{"formula": "Mg4Ag4BiSb3", "sg": "I4mm", "xc": "HSE06", "electronic density of states near the Fermi level (within about 0.4 eV) [states/eV per atom]": 0.127}
{"formula": "Cd2Hg2SeTe3", "sg": "Pm", "case": "Ag(Cd) defect (next to 1 Se and 3 Te), 1 out of 8", "xc": "WC", "remark": "doubtful: it includes the strain energy of another functional's geometry", "substitution energy [eV]": 1.32}
{"formula": "Ti2WB2", "sg": "P4/mbm", "case": "(100) slab, 6.0 Å thick", "xc": "PBEsol", "electronic density of states near the Fermi level (within about 0.2 eV) [states/eV per atom]": 0.704}
{"formula": "Sc2ZrN3", "case": "(001) slab, film thickness ~10 Å, {110}-oriented with respect to the parent cubic axes", "xc": "PBEsol", "electronic density of states near the Fermi level (within about 0.2 eV) [states/eV per atom]": 0.274}
{"formula": "HgSbTeI", "sg": "Cm", "case": "(010) surface, 6.4 Å film", "xc": "rVV10", "calculated lowest direct bandgap [eV]": 0.964}
{"formula": "rocksalt plutonium bismuthide", "case": "(110) slab, 6.7 Å thick", "xc": "LDA", "remark": "not the ground state; doubtful: it includes the strain energy of another functional's geometry", "surface energy γ [J/m^2]": 1.15}
{"formula": "Sn4S5", "sg": "I4/m", "xc": "MACE-MPA-0 (machine-learned potential)", "elastic stiffness constant C44 [GPa]": 12.89, "Poisson's ratio (Hill)": 0.337, "vL (polycrystal) [km s⁻¹]": 3.997, "transverse elastic wave velocity in the polycrystal [km s⁻¹]": 1.984, "Debye temperature ΘD from the average sound velocity [K]": 227.2}
{"formula": "LaYCu2", "sg": "P4/mmm", "xc": "r²SCAN", "electronic density of states near the Fermi level (within about 0.4 eV) [states/eV per atom]": 0.740}
{"formula": "RbKFe2Se4", "sg": "C2", "case": "Sb(Se) defect (5-fold site), 1 out of 16", "xc": "WC", "net spin magnetization integrated over the cell [Bohr magnetons]": 0.967, "largest atomic spin magnetic moment [Bohr magnetons]": 3.095}
{"formula": "Ga5AlN6", "sg": "C222", "case": "neutral N interstitial, 24-atom cell, from the pure elements", "xc": "SevenNet-0 (machine-learned potential)", "formation energy E_f [eV]": 3.40}
{"formula": "NiWO4 (nickel tungsten oxide)", "sg": "P2/c", "case": "Bi(Ni) defect, 1 out of 4", "xc": "PBEsol+DMFT", "remark": "not the ground state", "largest paramagnetic-state d-shell local moment at long times [Bohr magnetons]": 1.875, "max. instantaneous d moment [Bohr magnetons]": 1.915}
{"formula": "orthorhombic copper metagermanate", "case": "P(O) defect (3-fold site), 1 out of 24", "xc": "optB88-vdW", "remark": "not the ground state", "largest atomic spin magnetic moment [Bohr magnetons]": 0.533}
{"formula": "Zr12AlIn5N6", "sg": "P-62m", "xc": "r²SCAN", "electronic density of states near the Fermi level (within about 0.4 eV) [states/eV per atom]": 0.384, "excess enthalpy over a mechanical mixture of P63/mmc Zr2InN and P63/mmc Zr2AlN [meV per atom]": 3.286}
{"formula": "Cr2WMoC4", "sg": "Pmm2", "case": "neutral Mo(W) defect, 32-atom supercell", "xc": "HSE06", "electronic density of states near the Fermi level (within about 0.4 eV) [states/eV per atom]": 0.195}
{"formula": "Ag2Cu3", "sg": "P4/mmm", "case": "(101) slab, 8.3 Å thick", "xc": "r2SCAN+SOC", "remark": "doubtful: it includes the strain energy of another functional's geometry", "surface energy γ [J/m^2]": 1.44}
{"formula": "Ag2Cu7", "sg": "I4/mmm", "case": "(110) slab, 7.7 Å thick", "xc": "r²SCAN", "average nearest-neighbor distance ⟨dNN⟩ [Å]": 2.470, "film thickness (nucleus to nucleus) [Å]": 6.202, "minimum distance between any two atoms [Å]": 2.395}
{"formula": "TiAg2", "sg": "P6/mmm", "case": "Cd(Ag) defect, 1 out of 18", "xc": "HSE06", "remark": "doubtful: the cells may differ in a second way, such as a distortion that only some of them made, so their differences needn't come from the stated change", "electronic density of states near the Fermi level (within about 0.4 eV) [states/eV per atom]": 0.560}
{"formula": "Rh2ZnGe", "sg": "P4/mmm", "xc": "SevenNet-l3i5 (machine-learned potential)", "remark": "without LO-TO splitting", "maximum zone-center phonon frequency (no LO-TO splitting) [1/cm]": 233}
{"formula": "HfZr2S4Se2", "sg": "P-3m1", "case": "Br(Se) defect, 1 out of 8", "xc": "PBEsol", "remark": "doubtful", "calculated largest energy gap near the Fermi level [eV]": 0.346}
{"formula": "RbLiRhF6", "sg": "P312", "case": "(11-20) slab, 7.9 Å thick", "xc": "r2SCAN+rVV10", "CBM depth below vacuum [eV]": 6.95}
{"formula": "NaLi2AgI4", "sg": "I-42m", "xc": "r²SCAN", "effective mass of electrons [m0]": 0.33}
{"formula": "HfZn2Ga2", "sg": "Cmcm", "xc": "PET-OMat-S (machine-learned potential)", "Voigt–Reuss–Hill shear modulus [GPa]": 53.47, "Young's modulus (Voigt–Reuss–Hill average) [GPa]": 134.1, "Poisson's ratio (Hill)": 0.254, "vL (polycrystal) [km s⁻¹]": 4.249, "transverse elastic wave velocity in the polycrystal [km s⁻¹]": 2.439, "Debye temperature ΘD from the average sound velocity [K]": 316.3}
{"formula": "ScMnPt2", "sg": "I4/mmm", "xc": "PBEsol", "magnetization M [Bohr magnetons per atom]": 1.05}
{"formula": "Zr2TaC2", "sg": "C2/c", "case": "neutral Zr(i) defect, 30 atoms per supercell, pure elements as reference", "xc": "r2SCAN-L", "remark": "doubtful: it includes the strain energy of another functional's geometry", "formation energy E_f [eV]": 4.90}
{"formula": "EuCd2Sb2", "sg": "P-3m1", "case": "(0001) slab, 22.3 Å thick", "xc": "PBEsol+SOC", "calculated electronic band gap [eV]": 0.00, "expt.": "bulk EuCd2Sb2 (P-3m1): band gap 0.52 eV (4 K, infrared transmission edge)"}
{"formula": "NbPdSi", "sg": "Pnma", "xc": "r2SCAN+D3(BJ)-ATM", "electronic density of states near the Fermi level (within about 0.4 eV) [states/eV per atom]": 0.523}
{"formula": "Ta3WIr4", "sg": "Pmmm", "case": "Pt(Ir) defect (next to 4 Ir, 6 Ta and 2 W), 1 out of 16", "xc": "PBEsol", "substitution energy [eV]": -0.23}
{"formula": "Nb5In", "sg": "P4/mmm", "case": "neutral V(Nb) defect (next to 14 Nb), 24-atom supercell", "xc": "PBEsol", "electronic density of states near the Fermi level (within about 0.4 eV) [states/eV per atom]": 0.932}
{"formula": "GeHfO3", "sg": "R3m", "case": "(11-20) slab, 5.8 Å thick", "xc": "sX-LDA", "CBM depth below vacuum [eV]": 2.67}
{"formula": "Tl2PtCl6 (thallous chloroplatinate)", "sg": "Fm-3m", "case": "Fe(Pt) defect, 1 out of 4", "xc": "SOGGA", "net spin magnetization integrated over the cell [Bohr magnetons]": 1.999, "largest atomic spin magnetic moment [Bohr magnetons]": 1.682}
{"formula": "BaAuSn", "sg": "Imm2", "case": "(100) slab, 9.9 Å thick", "xc": "PET-OMat-S (machine-learned potential)", "surface energy γ [J/m^2]": 0.52}
{"formula": "Pd5PtSn8", "sg": "P2/m", "xc": "PBEsol", "calculated density [g/cc]": 9.557, "average nearest-neighbor distance ⟨dNN⟩ [Å]": 2.699, "a-axis lattice constant [Å]": 7.358, "b [Å]": 4.253, "c [Å]": 9.627, "interaxial angle β in the conventional cell [degrees]": 104.7}